DFT results

Ca2Au2AsBi in P3m1 was studied in OFR2, where its calculated band gap equals 0.00 eV.
BaNi2As2 (barium nickel arsenide) in I4/mmm (on the lattice of BaRu2As2) was studied in PBEsol+DMFT, where its calculated band gap equals 0.00 eV. Experiment gives unstrained BaNi2As2 (I4/mmm) a band gap of 0 eV (metallic, no gap).
Within GGA-PBEsol, BaSn2O3 (barium tin oxide) in C2/c (+2.25% shear strain between [001] and [010]) is found to have a calculated band gap of 1.09 eV.
Cs3NaMoWO8 in P3m1 (+1% biaxial strain in the (0001) plane) was studied in vdW-DF3-opt1, where its calculated band gap equals 4.58 eV.
Within r²SCAN, Ba2SSe in R3m (on the lattice of Sr2SSe) is found to have a calculated band gap of 2.20 eV.
HfSn2S5Se in Cm (-3% uniaxial strain along [001]) was studied in GW (G0W0 from PBE), where its calculated band gap equals 1.37 eV.
Within DD-RSH-CAM, NaAgAl2S2Te2 in C2 is found to have a calculated band gap of 3.22 eV.
Within evGW0@r²SCAN, Al2BP3 in P3m1 is found to have a calculated band gap of 1.99 eV.